Compound  Symmetry  Case  observed  Functional  Remark  Average volume per atom [Å³/atom]
rocksalt FK  -  under an applied pressure of 6 GPa  FK (Fm-3m) at ambient pressure: volume 19.11 Å³/atom (diffraction)  PBEsol  -  16.4
L12 LaPd3  Pm-3m  -  volume 18.85 Å³/atom (diffraction)  SevenNet-0 (machine-learned potential)  -  19.0
AlSb  F-43m  -  volume 28.86 Å³/atom (diffraction)  PET-OMAD-S (machine-learned potential)  -  29.2
SeTeZn2  P-4m2  -  -  PBEsol  -  25.1
CMoRuSi  P3m1  -  -  PBEsol  -  11.8
NaTl-type LiZn  Fd-3m  -  volume 15.14 Å³/atom (diffraction)  PBEsol  -  13.9
BN  P-6m2  under an applied pressure of 3 GPa  BN (F-43m) at ambient pressure: volume 5.91 Å³/atom (diffraction)  rev-vdW-DF2  -  8.3
rock-salt LiCl  Fm-3m  at 6 GPa  LiCl (Fm-3m) at ambient pressure: volume 17.00 Å³/atom (diffraction)  PET-MAD-S 1.6+D3(BJ) (machine-learned potential)  -  14.3
lithium niobite (LiNbO2)  -  (0001) biaxial strain, ε = -1.5%  unstrained LiNbO2 (P63/mmc): volume 9.66 Å³/atom (diffraction)  PBEsol  -  9.2
vacancy-ordered double perovskite Cl6Cs2Pb  -  -  volume 31.39 Å³/atom (diffraction)  PET-OMAD-S (machine-learned potential)  -  31.5
bct Sn  I4/mmm  -  volume 29.51 Å³/atom (diffraction)  r2SCAN  -  27.2
fluorite-type AuIn2  -  -  volume 22.91 Å³/atom (diffraction)  PBE  -  25.0
Pt2Si  I4/mmm  +2.25% uniaxial strain along [100]  unstrained Pt2Si (I4/mmm): volume 15.49 Å³/atom (diffraction)  CHGNet 0.3.0 (machine-learned potential)  -  15.8
D022 Al3Nb  -  under an applied pressure of 15 GPa  -  PBEsol  -  14.3
MgZnO2  R3m  +1.5% biaxial strain in the (0001) plane  -  LDA  -  11.7
S2Sn  I-42d  -  -  PET-OMat-S (machine-learned potential)  doubtful: it relaxed to a cell whose proportions differ from the given one's by over 8%  30.9
beta-Li3N  P6_3/mmc  -  Li3N (P6/mmm): volume 11.36 Å³/atom (diffraction)  WC  -  8.8
LaCu2  P6/mmm  at 10 GPa  LaCu2 (P6/mmm) at ambient pressure: volume 20.76 Å³/atom (diffraction)  PBEsol  -  17.7
Li2PtIn  F-43m  -  -  LDA  -  15.1
GaN2Y  P3m1  (0001) biaxial strain, ε = -2%  -  PBEsol  -  14.3
HfN4Zr3  P4/mmm  -  -  PBEsol  -  11.7
CdPbO3  R-3c  -  -  LDA  -  13.9
L10 AuCu  P4/mmm  -  volume 14.39 Å³/atom (diffraction)  vdW-DF-cx  -  14.4
GaAl2P2Sb  P3m1  -  -  LDA  -  22.4
Mo2PSi  P-6m2  -  -  PBEsol  -  14.3
ScInN2  P3m1  +3.6% biaxial strain in the (0001) plane  -  MACE-MPA-0 (machine-learned potential)  -  13.9
fcc Ir  Fm-3m  -  volume 14.15 Å³/atom (diffraction)  PBEsol  -  14.1
K2ClF  P4/mmm  -  -  PET-OMAD-S (machine-learned potential)  -  25.7
Ga3Ni2  P-3m1  -  volume 13.89 Å³/atom (diffraction)  PBEsol  -  13.5
AsGa  -  -  volume 22.59 Å³/atom (diffraction)  PBE  -  24.0
Cu2TaTi  P-6m2  -  -  SevenNet-0 (machine-learned potential)  -  15.3
Ge2MoZr  R-3m  -  -  r2SCAN  -  18.4